PBE+D3(BJ) run on 2H-WSe2 (space group P63/mmc), +1% biaxial strain in the (0001) plane, other dimensions held finished: static relative permittivity = 13; vs observed: unstrained WSe2 (P63/mmc): static permittivity = 16 (in the basal plane)
GGA-PBEsol run on rhombohedral Hf4ZrN5 (space group #166), (010) plane strained biaxially by +3% finished: atomic volume = 12 Å³ per atom
GGA-PBE run on HfGeO4 (space group P-4m2), at 3 GPa (remark: doubtful) finished: direction-averaged hole mass mh (harmonic mean) = 1.630 m₀
r²SCAN run on Nb3CO2 (space group P-3m1) finished: electronic DOS in a window of about ±0.2 eV centered on the Fermi energy = 0.354 states/eV per atom
GGA-PBE run on tetragonal CoNi2Ge6 (space group #139), (001) plane strained biaxially by -0.5% finished: atomic volume = 16 Å³ per atom
PET-MAD-S 1.6 (machine-learned potential) run on monoclinic InGa3Al2Sb6 (space group #8) finished: wavenumber of the lowest-lying optical phonon at the Brillouin zone centre (negative if imaginary) = 36.03 1/cm
GGA-PBEsol run on orthorhombic In2AlAs3 (space group #44), in the In2AlP3 lattice (remark: doubtful) finished: static relative permittivity = 13
GGA-PBEsol run on rhombohedral GaAl4P5 (space group #160) finished: cell length a = 3.865 Å, cell length c = 47.31 Å, density ρ = 2.707 g cm⁻³, average nearest-neighbor distance = 2.365 Å, shortest Al–neighbor distance in the first coordination shell = 2.365 Å, longest center-to-vertex distance in the Al coordination polyhedron = 2.370 Å
SevenNet-l3i5+D3(BJ) (machine-learned potential) run on orthorhombic tridymite (silicon dioxide) (space group #20), uniaxially strained by +1.6% along [100] (remark: without LO-TO splitting) finished: ω_max(Γ) = 1219 1/cm; vs observed: unstrained SiO2 (rutile (stishovite), P42/mnm): highest zone-centre phonon = 967 cm⁻¹ (Raman scattering)
revPBE run on tetragonal HfWTe8 (space group #89), (001) plane strained biaxially by -1.5% finished: electronic DOS in a window of about ±0.2 eV centered on the Fermi energy = 0.287 states/eV per atom
PET-MAD-S 1.6 (machine-learned potential) run on ZnCd5Te6 (space group P31m), -1% biaxial strain in the (0001) plane finished: strain energy Es = 1.586 meV atom⁻¹, average in-plane stress (σxx + σyy)/2 (tensile > 0) = -0.733 GPa
PET-OMat-S (machine-learned potential) run on orthorhombic GaB2As3 (space group #44), (001) plane strained biaxially by +0.5% finished: wavenumber of the lowest-lying optical phonon at the Brillouin zone centre (negative if imaginary) = 105.1 1/cm
DFT-LDA run on trigonal PbHgTe2 (space group #156) (remark: doubtful: the gap is so narrow that the bands may be inverted) finished: conduction-band effective mass = 0.26 m₀
r2SCAN+D3(BJ)-ATM run on trigonal MgZnO2 (space group #164), uniaxially strained by +2.4% along [11-20] finished: direction-averaged hole mass mh (harmonic mean) = 1.289 m₀, strain energy Es = 4.350 meV atom⁻¹, uniaxial stress (+ tensile, − compressive) = 6.027 GPa
r²SCAN run on orthorhombic InAl3P2As2 (space group #25) finished: atomic volume = 23 Å³ per atom
GFN1-xTB (tight binding) run on Mo4S7Se (space group Pm), -3% biaxial strain in the (001) plane (remark: doubtful: it relaxed to a cell whose proportions differ from the given one's by over 8%) finished: atomic volume = 17 Å³ per atom
LAK run on monoclinic ZrHfCN (space group #8), (010) plane strained biaxially by +2% finished: electronic DOS in a window of about ±0.2 eV centered on the Fermi energy = 0.234 states/eV per atom
HSE06@PBE run on corundum-type indium sesquioxide (space group #167) finished: calculated Eg^dir = 2.641 eV; vs observed: In2O3 (cubic, Ia-3): band gap = 2.8 eV
SevenNet-0+D3(BJ) (machine-learned potential) run on PbAl2ZrO6 (space group R32) finished: formation enthalpy = -2.7 eV per atom
revTPSS run on monoclinic TaMo3N4 (space group #10), +2.25% [001] uniaxial strain, lateral dimensions fixed finished: electronic DOS in a window of about ±0.2 eV centered on the Fermi energy = 0.506 states/eV per atom
SevenNet-0 (machine-learned potential) run on orthorhombic Cd4SeTe3 (space group #25) finished: atomic volume = 35 Å³ per atom
rev-vdW-DF2 run on tetragonal CdGeSe2 (space group #140), in the CdGeS2 lattice finished: DOS at EF = 0.357 states/eV per atom
GGA-PBE run on Sn3SSeTe (space group Cm), on the lattice of Ge3SSeTe finished: electronic DOS in a window of about ±0.2 eV centered on the Fermi energy = 0.188 states/eV per atom
r²SCAN run on KCl (muriate of potash) finished: cell length a = 6.290 Å, density ρ = 1.990 g cm⁻³, average nearest-neighbor distance = 3.145 Å; vs observed: a = 6.29 Å (298 K), density = 1.98 g/cm³ (cubic, 298 K)
GGA-PBE run on rhombohedral AlGaZnO4 (space group #160), uniaxially strained by +1.5% along [11-20] finished: atomic volume = 11 Å³ per atom
GGA-PBE run on wurtzite GaN (space group P63mc), +4.5% biaxial strain in the (0001) plane, other dimensions held finished: average nearest-neighbor distance = 2.003 Å, shortest N–neighbor distance in the first coordination shell = 2.003 Å, longest center-to-vertex distance in the N coordination polyhedron = 2.038 Å
DFT-LDA run on tetragonal Al2PAs (space group #115), shear strain of +3.6% between the [100] and [001] directions finished: wavenumber of the lowest-lying optical phonon at the Brillouin zone centre (negative if imaginary) = 118.8 1/cm
GGA-PBEsol run on trigonal CdHg2STe2 (space group #156) finished: wavenumber of the lowest-lying optical phonon at the Brillouin zone centre (negative if imaginary) = 17.97 1/cm
GGA-PBEsol run on rhombohedral ScAlN2 (space group #160) (remark: without LO-TO splitting) finished: ω_max(Γ) = 686 1/cm
r²SCAN run on trigonal Cu2GaAlO4 (space group #164), (0001) plane strained biaxially by +1% finished: calculated band gap = 1.7 eV; vs observed: unstrained CuAl0.5Ga0.5O2 (alloy, R-3m): band gap = 2.84 eV (optical absorption)
GFN1-xTB (tight binding) run on SiGe (space group Pmna), -1% biaxial strain in the (001) plane (remark: without LO-TO splitting) finished: ω_max(Γ) = 446 1/cm; vs observed: Si0.5Ge0.5 (diamond-type random alloy, Fd-3m): highest zone-centre phonon = 490 cm⁻¹ (film, 300 K, Raman scattering)
HSE06@PBE run on monoclinic Cd5ZnSSe5 (space group #8), uniaxially strained by +2.4% along [010] finished: calculated band gap = 1.4 eV